First-principles data

At the PBE level, Zr2CSi in Pmmn, #59 shows a cell volume per atom of 16.3 Å^3/atom.
According to r2SCAN, ordered Si0.5Ge2.5N4 in Pm, #6 (+0.75% biaxial strain in the (001) plane) has an E_strained − E_unstrained of 1.461 meV per atom and a half-trace of the in-plane stress tensor (compression negative) of 2.788 GPa.
At the PET-OMat-S (machine-learned potential) level, 6R-CaGe2 in R-3m shows a B_0 of 49 GPa.
At the MACE-MPA-0+D3(BJ) (machine-learned potential) level, Mg3CdZn2Te6 in P3m1 shows a cell volume per atom of 32.0 Å^3/atom.
When PbTiO3 (P4mm) is measured, the volume is 12.67 Å³/atom (158 K, diffraction). According to PBEsol, cubic lead titanate in Pm-3m, #221 has a cell volume per atom of 12.0 Å^3/atom.
According to PBEsol, HfTiVN3 in I4mm (+1.2% biaxial strain in the (001) plane) has an electronic DOS in a window of about ±0.2 eV centered on the Fermi energy of 0.553 states/eV per atom, an E_strained − E_unstrained of 6.025 meV per atom and a half-trace of the in-plane stress tensor (compression negative) of 7.949 GPa.
At the PET-OMAD-S (machine-learned potential) level, Sn2S3Se in Imm2 (+1.2% uniaxial strain along [100]) shows an E_strained − E_unstrained of 0.681 meV per atom and a uniaxial stress (+ tensile, − compressive) of 0.787 GPa.
At the MACE-MPA-0 (machine-learned potential) level, Nb3Mo3C4 in P4mm, #99 shows an elastic stiffness c44 of 97.98 GPa, a Poisson's ratio (Voigt–Reuss–Hill average) of 0.322, an aggregate compressional wave velocity V_P of 7.775 km s⁻¹, a transverse wave speed c_T in a polycrystalline solid of 3.981 km s⁻¹ and a Debye characteristic temperature from elastic data of 573.9 K.
According to PBEsol, Ti2AlGaO6 in R3 (-1.5% biaxial strain in the (0001) plane) has an electronic DOS in a window of about ±0.2 eV centered on the Fermi energy of 0.497 states/eV per atom, a spin polarization P close to the Fermi level of 99.78 %, a maximum local spin moment of 0.884 Bohr magnetons, an E_strained − E_unstrained of 5.450 meV per atom and a half-trace of the in-plane stress tensor (compression negative) of -5.719 GPa.
According to RPBE, RhCo4Ag in P-6, #174 has an electronic DOS in a window of about ±0.2 eV centered on the Fermi energy of 0.866 states/eV per atom, a spin polarization P close to the Fermi level of -68.33 % and a maximum local spin moment of 1.819 Bohr magnetons.
According to SevenNet-l3i5 (machine-learned potential), NbSiC2 in P6_3mc, #186 has a cell volume per atom of 12.4 Å^3/atom.
According to PBEsol, a 2D slab of BiSb3Se3Te3 (+3% uniaxial strain in its plane, at right angles to a shortest lattice vector, other dimensions held) has an E_strained − E_unstrained of 4.815 meV per atom and a uniaxial stress (tension positive) of 1.675 N/m.
At the PBEsol level, ordered MgSe0.25Te0.75 in Cm, #8 (+1.5% biaxial strain in the (001) plane) shows an E_strained − E_unstrained of 1.665 meV per atom and a half-trace of the in-plane stress tensor (compression negative) of 0.642 GPa.
Measurements on BaNCSCl (P21/m) find a volume of 23.32 Å³/atom (diffraction). According to PBEsol, BaNCSCl in P2_1/m, #11 has a cell volume per atom of 22.1 Å^3/atom.
According to rev-vdW-DF2, ScGe2SbTe5 in P3m1 (-0.5% biaxial strain in the (0001) plane) has a unit-cell parameter a of 4.193 Å, a c-axis lattice parameter of 17.13 Å, a mass per unit volume of 6.048 g cm⁻³, a mean NN distance of 2.926 Å, a minimum first-shell distance around Sc of 2.882 Å and a longest Sc–neighbour distance in the first coordination sphere of 3.010 Å.
According to PBEsol, vacancy-ordered double perovskite Cs2TeCl6 in Fm-3m (-1.5% uniaxial strain along [110]) (remark: doubtful) has a conduction-band effective mass of 0.61 mₑ.
According to LDA, ordered Mg0.5Cd0.25Zn0.25O in P4mm, #99 (+0.8% uniaxial strain along [110]) has a calculated lowest direct bandgap of 2.114 eV.
According to PBEsol, PtRhAl2 in P4/mmm, #123 (at 12 GPa) has a unit-cell parameter a of 3.034 Å, a c-axis lattice parameter of 5.668 Å, a mass per unit volume of 11.20 g cm⁻³, a mean NN distance of 2.561 Å and an average nearest-neighbor distance at the 8-coordinate Pt site of 2.592 Å.
According to PBEsol, ScZrCo4 in F-43m, #216 has a ΔE_f of -0.38 eV per atom.
In experiments on ZnSe (F-43m), the bulk modulus is 62.4 GPa. According to MACE-MPA-0 (machine-learned potential), zinc selenide has a B_0 of 58 GPa.
According to r2SCAN, HfTi2W3N6 in P3m1, #156 (-1% biaxial strain in the (0001) plane) has a calculated band gap of 0.00 eV.
According to PBE0@PBE, CdHgZnS3 in P3m1, #156 has a calculated lowest direct bandgap of 2.225 eV.
According to revPBE+D3(BJ), ordered AgCl0.5Br0.5 in R-3m, #166 (-3% biaxial strain in the (0001) plane) has a cell volume per atom of 21.9 Å^3/atom.
At the r2SCAN level, NaAlHf2O6 in P4/mmm shows a ΔE_f of -2.66 eV per atom.
According to GFN1-xTB (tight binding), ordered In0.25Ga0.75N in P-4m2, #115 (+2.4% biaxial strain in the (001) plane) has a minimum optical phonon frequency ω_min at the Γ point (imaginary modes negative) of 79.53 cm^-1.
When InAs (F-43m) is measured, the volume is 27.79 Å³/atom (diffraction). At the RPBE level, indium arsenide in Pa-3, #205 shows a cell volume per atom of 27.7 Å^3/atom.
According to HSE06@PBE, InAl2P3 in Pmm2, #25 has a calculated lowest direct bandgap of 2.268 eV.
According to PBE+D3(BJ), aluminum nitride (+0.8% biaxial strain in the (10-10) plane) has an E_strained − E_unstrained of 1.516 meV per atom and a half-trace of the in-plane stress tensor (compression negative) of 3.173 GPa.
At the MACE-MPA-0 (machine-learned potential) level, barium aluminum tantalate in Fm-3m, #225 (started as C2/m) shows a B_0 of 160 GPa.
At the PBEsol level, ordered In0.5Ga0.5P in P-4m2, #115 (on the lattice of InGaAs2) shows a mean NN distance of 2.513 Å and an average nearest-neighbor distance at the 4-coordinate P site of 2.546 Å.
At the r2SCAN level, L12 TiPt3 in Pm-3m shows a minimum optical phonon frequency ω_min at the Γ point (imaginary modes negative) of 101.8 cm^-1.
According to PBE, TiSiC2 in P6_3mc, #186 (on the lattice of ZrSiC2) has a calculated band gap of 1.21 eV.